First-principles data

Task: estimate the rev-vdW-DF2 result for ordered GeS0.25Se0.75 in #6 (-0.75% strain applied along the [010] axis).
Answer: calculated band-gap energy 0.8 eV
Experiment gives GeS0.25Se0.75 (alloy, Pnma) a band gap of 1.27 eV (nanostructure, diffuse reflectance).

Task: estimate the HSE06@PBE result for GeMg2O4 in #164.
Answer: calculated band-gap energy 5.1 eV
As measured, GeMg2O4 (spinel, Fd-3m) has an optical gap of 5.1 eV (film, spectroscopic ellipsometry).

Q: What does DFT (PBE) give for GeSb2Se2Te2 in #166 (P = 2 GPa)?
A: The calculated band-gap energy is 0.0 eV.

Q: What does hybrid DFT (HSE06) give for GeMgN2 in #14 (ε_biax = -2% in the (010) plane)?
A: The calculated band-gap energy is 3.8 eV.
Experimentally, GeMgN2 (Pna21) has a band gap of 4.28 eV (film, optical transmittance).

Task: estimate the HSE06@PBE result for HfO4Si in #65.
Answer: calculated band-gap energy 3.7 eV
As measured, HfO4Si (amorphous) has a band gap of 6.0 eV.

Q: What does WC give for BiCsF4 in #166?
A: The calculated band-gap energy is 4.6 eV.

Q: What does GW (G0W0 from PBE) give for S2W in #194 (ε_biax = +1.2% in the (0001) plane)?
A: The calculated band-gap energy is 1.4 eV.
Measurements on unstrained S2W (layer-type, P63/mmc) find a band gap of 1.35 eV.

Task: estimate the hybrid DFT (HSE06) result for AlGa2O6Sc in #8 (P = 5 GPa).
Answer: calculated band-gap energy 4.8 eV

Q: What does hybrid DFT (HSE06) give for AlN?
A: The calculated band-gap energy is 5.4 eV.
In experiments on it, the band gap is 6.2 eV (wurtzite, 298 K).

Task: estimate the DFT (PBEsol) result for Ba3O9SnTi2 in #123.
Answer: calculated band-gap energy 1.8 eV

Q: What does DFT (PBE) give for ZnSnO3 in R32?
A: The calculated band-gap energy is 1.0 eV.
In the lab, ZnSnO3 (R-3) shows an optical gap of 3.7 eV (at an unstated temperature, by optical absorption).

Task: estimate the SCAN result for Ca2RuSnO6 in P4/mmm (on the lattice of Pb2RuSnO6).
Answer: calculated band-gap energy 0.0 eV